Task: estimate the PBE+D3(BJ) result for W3MoS7Se in P3m1 (-1% biaxial strain in the (0001) plane) (remark: doubtful).
Answer: mean clamped-ion dielectric constant 12.12

Task: estimate the r²SCAN result for C<sub>2</sub>HfSi in P6<sub>3</sub>mc, #186 (ε<sub>biax</sub> = +1.6% in the (0001) plane).
Answer: mean clamped-ion dielectric constant 10.60

Task: estimate the PBE result for Al<sub>6</sub>NP<sub>5</sub> in P31m, #157 (ε<sub>biax</sub> = +2.4% in the (0001) plane).
Answer: mean clamped-ion dielectric constant 8.349 and n<sub>∞</sub> (orientational average) 2.889

Task: estimate the PBEsol result for Ga<sub>3</sub>InN<sub>4</sub> in P-4m2, #115 (remark: doubtful).
Answer: mean clamped-ion dielectric constant 7.483 and n<sub>∞</sub> (orientational average) 2.736

Task: estimate the PBE result for CdHgS<sub>4</sub>Zn<sub>2</sub> in P3m1, #156 (-3% (0001) biaxial strain, out-of-plane dimension fixed) (remark: doubtful).
Answer: mean clamped-ion dielectric constant 7.075 and n<sub>∞</sub> (orientational average) 2.660

Task: estimate the PBE result for AsGa<sub>5</sub>InP<sub>5</sub> in P3m1, #156 (+1% strain applied along the [0001] axis) (remark: doubtful).
Answer: mean clamped-ion dielectric constant 11.61

Q: What does PBE give for Al<sub>3</sub>O<sub>6</sub>Sc in P-3m1, #164?
A: The mean clamped-ion dielectric constant is 3.624, the n<sub>∞</sub> (orientational average) is 1.904 and the Δn (n<sub>e</sub> − n<sub>o</sub>) is -0.076.

Experimentally, unstrained AlP (F-43m) has an electronic permittivity of 7.54. Experimentally, unstrained AlP (zincblende, F-43m) has a refractive index of 3 (at 500 nm).
Task: estimate the PBE+D3 result for zinc-blende AlP in F-43m (+2% biaxial strain in the (001) plane).
Answer: mean clamped-ion dielectric constant 8.170, n<sub>∞</sub> (orientational average) 2.858 and Δn (n<sub>e</sub> − n<sub>o</sub>) -0.037

Task: estimate the r²SCAN result for F<sub>6</sub>Hg<sub>2</sub>Sn in P-31m, #162 (remark: doubtful).
Answer: mean clamped-ion dielectric constant 5.223 and n<sub>∞</sub> (orientational average) 2.285

Task: estimate the PBE+D3(BJ) result for HfS<sub>2</sub>Se<sub>2</sub>Sn in P3m1, #156 (ε<sub>biax</sub> = +1.5% in the (0001) plane) (remark: doubtful).
Answer: mean clamped-ion dielectric constant 9.713 and n<sub>∞</sub> (orientational average) 3.117

When unstrained CuI (marshite, F-43m) is measured, the refractive index is 2.346 (at 589 nm, natural crystal). When unstrained CuI (zincblende, F-43m) is measured, the electronic permittivity is 5.5.
Task: estimate the PBE result for wurtzite CuI (+1.6% strain along the [0001] axis, no transverse cell relaxation) (remark: doubtful).
Answer: mean clamped-ion dielectric constant 6.163 and n<sub>∞</sub> (orientational average) 2.483

Task: estimate the PBE+D3(BJ) result for AlCl3 in Pm-3m.
Answer: mean clamped-ion dielectric constant 3.515

Experiment gives unstrained BaO3Ti (P4mm) an electronic permittivity of 5.8 (square of refractive index) and a size of the birefringence of 0.064 (single crystal, at 600 nm). Experiment gives unstrained BaO3Ti (phase not stated) a refractive index of 2.4 (single crystal, at 589 nm, described as isotropic).
Q: What does PBE give for rhombohedral BaO<sub>3</sub>Ti in R3m, #160 (+2% strain along the [0001] axis, no transverse cell relaxation)?
A: The mean clamped-ion dielectric constant is 5.320, the n<sub>∞</sub> (orientational average) is 2.307 and the Δn (n<sub>e</sub> − n<sub>o</sub>) is -0.158.

In the lab, unstrained BP (F-43m) shows an electronic permittivity of 7.8 (300 K) and a refractive index of 3.34 (at 458 nm, 298 K, Brewster angle).
Q: What does LDA give for BP in F-43m, #216 (keeping the BAs lattice)?
A: The mean clamped-ion dielectric constant is 9.383, the n<sub>∞</sub> (orientational average) is 3.063 and the Δn (n<sub>e</sub> − n<sub>o</sub>) is 0.000.

Task: estimate the PBEsol result for Br<sub>3</sub>ClRb<sub>4</sub> in Im-3m, #229 (keeping the Cs<sub>4</sub>Br<sub>3</sub>Cl lattice).
Answer: mean clamped-ion dielectric constant 2.749, n<sub>∞</sub> (orientational average) 1.658 and Δn (n<sub>e</sub> − n<sub>o</sub>) 0.000

In the lab, unstrained TeZn (zincblende, F-43m) shows an electronic permittivity of 7.3 and a refractive index of 2.8 (at 1030 nm).
Task: estimate the PBEsol result for wurtzite TeZn (ε<sub>biax</sub> = +3% in the (0001) plane) (remark: doubtful).
Answer: mean clamped-ion dielectric constant 8.995 and n<sub>∞</sub> (orientational average) 2.999